Calculated properties

[DFT-PBEsol] tantalum vanadium carbide (TaVC₂) [P3̄m1, trigonal]: phonon-limited resistivity at 300 K = 30.9 μΩ cm
[DFT-PBEsol] Nb [Im-3m], at 20 GPa (remark: doubtful): phonon-limited resistivity at 300 K = 12.1 μΩ cm; vs observed: Nb (Im-3m) at ambient pressure: resistivity = 15.2 μΩ cm (polycrystal, 273 K, handbook value)
[DFT (r2SCAN)] rock-salt TiN [Fm-3m]: phonon-limited resistivity at 300 K = 16.9 μΩ cm; vs observed: resistivity = 25 μΩ cm (rock-salt)
[DFT (r2SCAN)] tantalum vanadium carbide (TaVC) [P3m1, trigonal]: phonon-limited resistivity at 300 K = 23.3 μΩ cm
[DFT (r2SCAN)] hexagonal close-packed zinc, +1.2% strain applied along the [112̄0] axis: phonon-limited resistivity at 300 K = 6.0 μΩ cm; vs observed: unstrained Zn (P63/mmc): resistivity = 5.92 μΩ cm (298 K, conductivity)
[DFT-PBEsol] titanium vanadium molybdenum carbide (TiVMoC₂) [R3m, rhombohedral]: phonon-limited resistivity at 300 K = 19.6 μΩ cm
[DFT-PBEsol] B2 ScCd [Pm-3m]: phonon-limited resistivity at 300 K = 22.0 μΩ cm
[DFT (r2SCAN)] intermetallic NbRuPtIr [P4mm, tetragonal]: phonon-limited resistivity at 300 K = 16.9 μΩ cm
[DFT-PBEsol] C15 ZrZn2 [Fd-3m], -3% uniaxial strain along [001]: phonon-limited resistivity at 300 K = 70.7 μΩ cm
[DFT-PBEsol] fluorite-type AuIn₂, -0.5% strain applied along the [001] axis: phonon-limited resistivity at 300 K = 7.8 μΩ cm; vs observed: unstrained AuIn2 (Fm-3m): resistivity = 6.3 μΩ cm (273 K)
[DFT (r2SCAN)] intermetallic AgRu₃ [I4/mmm, tetragonal]: phonon-limited resistivity at 300 K = 30.1 μΩ cm
[DFT (r2SCAN)] β-lithium aluminide, 10 GPa: phonon-limited resistivity at 300 K = 32.3 μΩ cm; vs observed: LiAl (NaTl type, Fd-3m) at ambient pressure: resistivity = 10 μΩ cm (approximate value)
[DFT-PBEsol] gamma-CuTi-type TiAg: phonon-limited resistivity at 300 K = 11.3 μΩ cm
[DFT-PBEsol] rock-salt scandium monosulfide, 4 GPa (remark: doubtful): phonon-limited resistivity at 300 K = 21.9 μΩ cm; vs observed: ScS (Fm-3m) at ambient pressure: resistivity = 20 μΩ cm (300 K)
[DFT-PBEsol] aluminum [Fm3̄m, cubic], +1% strain applied along the [110] axis: phonon-limited resistivity at 300 K = 2.4 μΩ cm; vs observed: unstrained Al (Fm-3m): resistivity = 2.8 μΩ cm (bulk)
[DFT-PBEsol] intermetallic LuAu₂ [I4/mmm, tetragonal]: phonon-limited resistivity at 300 K = 8.0 μΩ cm
[DFT (r2SCAN)] 3R-calcium disilicide (remark: doubtful): phonon-limited resistivity at 300 K = 42.7 μΩ cm; vs observed: resistivity = 33.2 μΩ cm (3-layer polytype, polycrystal, 273 K)
[DFT-PBEsol] γ-CuTi-type ZrAg, uniaxial strain ∥ [110]: +3.6%, transverse dimensions constant: phonon-limited resistivity at 300 K = 17.1 μΩ cm
[DFT-PBEsol] 211 MAX phase Nb₂AlC, 4 GPa: phonon-limited resistivity at 300 K = 14.7 μΩ cm; vs observed: Nb2AlC (211 MAX phase, P63/mmc) at ambient pressure: resistivity = 39 μΩ cm (300 K)
[DFT (r2SCAN)] TaHfC2 [P4/mmm]: phonon-limited resistivity at 300 K = 17.8 μΩ cm
[DFT-PBEsol] WTaCSi [P3m1, trigonal] (remark: doubtful): phonon-limited resistivity at 300 K = 70.4 μΩ cm
[DFT (r2SCAN)] bcc sodium: phonon-limited resistivity at 300 K = 3.0 μΩ cm; vs observed: resistivity = 4.2 μΩ cm (DC)
[DFT (r2SCAN)] NbH2 [Fm-3m], on the lattice of VH2: phonon-limited resistivity at 300 K = 6.6 μΩ cm
[DFT-PBEsol] antiperovskite La₃InN [Pm3̄m, cubic]: phonon-limited resistivity at 300 K = 33.8 μΩ cm
[DFT (r2SCAN)] AlB2-type ZrB2 [P6/mmm]: phonon-limited resistivity at 300 K = 5.1 μΩ cm; vs observed: resistivity = 9.2 μΩ cm (298 K)
[DFT-PBEsol] AuCu3-type LaPd₃, under biaxial strain of -3.6% in the (001) plane, other dimensions fixed: phonon-limited resistivity at 300 K = 5.8 μΩ cm
[DFT-PBEsol] PtAg3 [Pmmm]: phonon-limited resistivity at 300 K = 3.8 μΩ cm
[DFT (r2SCAN)] rock-salt tantalum carbide: phonon-limited resistivity at 300 K = 19.9 μΩ cm; vs observed: resistivity = 30 μΩ cm (NaCl type)
[DFT-PBEsol] intermetallic Ti₂TaRu₃ [P4/mmm, tetragonal]: phonon-limited resistivity at 300 K = 29.4 μΩ cm
[DFT-PBEsol] B2 YZn, (001) biaxial strain, ε = -1%: phonon-limited resistivity at 300 K = 66.5 μΩ cm; vs observed: unstrained YZn (β' (ordered beta-brass type), Pm-3m): resistivity = 30 μΩ cm (single crystal, 298 K, approximate value)
[DFT-PBEsol] hafnium niobium nitride (HfNb₃N₄) [P6̄m2, hexagonal], same cell size and shape as HfZr₃N₄ (remark: doubtful): phonon-limited resistivity at 300 K = 69.8 μΩ cm
[DFT (r2SCAN)] δ′-NbN [P63/mmc], +2.4% biaxial strain in the (0001) plane, other dimensions held: phonon-limited resistivity at 300 K = 21.1 μΩ cm; vs observed: unstrained NbN (phase not stated): resistivity = 78 μΩ cm